Calculated properties

## Y2Mg2Cu15 (R-3m)
r2SCAN meta-GGA results
occupation n_4d per Y atom: 2.3
occupied Y 4d band centre relative to EF: -2.61 eV
occupation n_3d per Cu atom: 9.8
occupied Cu 3d band centre relative to EF: -3.18 eV

## monoclinic CsTlHgTe2 (P2/c)
r2SCAN+rVV10 results
formation energy: -0.58 eV atom⁻¹

## tetragonal Ag4HfF10 (I4/m)
r2SCAN meta-GGA results
N(EF): 0.38 per eV per atom

## C-type aluminium metaphosphate
r2SCAN shifted to the HSE06 gap results
b-axis refractive index at 589 nm: 1.59
real part of the refractive index at 589 nm with the electric field 58° off the a axis: 1.60
refractive index (589 nm, 21° from c): 1.60
lab value: AlP3O9 (I-43d): refractive index 1.545 (powder, at 589 nm, grain immersion)

## Ca2ZnP (Amm2)
r2SCAN meta-GGA results
avg. Im ε_inter for λ from 800 to 2500 nm: 3.0

## trigonal Rb3NaW2O8 (P-3m1)
r2SCAN meta-GGA results
in-plane (ab) hole effective mass: 6.4 m₀
mh* along c: 9.4 m₀

## monoclinic Ba2Pt6ZnGe (C2/m)
r2SCAN meta-GGA results
N(EF): 0.22 per eV per atom

## monoclinic Sb4As2Se3 (C2/m)
r2SCAN+rVV10 results
reflectivity (450 nm): 62 %
reflectivity (550 nm): 61 %
reflectivity (633 nm): 59 %
reflectivity (650 nm): 59 %

## Ti3InN (Pm-3m)
r2SCAN meta-GGA results
reflectivity (450 nm): 55 %
reflectivity (550 nm): 52 %
reflectivity (633 nm): 47 %
reflectivity (650 nm): 46 %

## tetragonal Ca3Pd2Au (P4/mmm)
r2SCAN meta-GGA results
occupation n_4d per Pd atom: 9.7
occupied Pd 4d band centre relative to EF: -2.72 eV
occupation n_5d per Au atom: 9.8
occupied Au 5d band centre relative to EF: -4.77 eV

## ScZr2Sb2 (P4/mbm)
r2SCAN meta-GGA results
ρλ figure of merit along the worst transport axis: 65.6 ×10⁻¹⁶ Ω m²

## orthorhombic Pd5Pt2Al (Pbam)
r2SCAN meta-GGA results
theoretical E_gap: 0.00 eV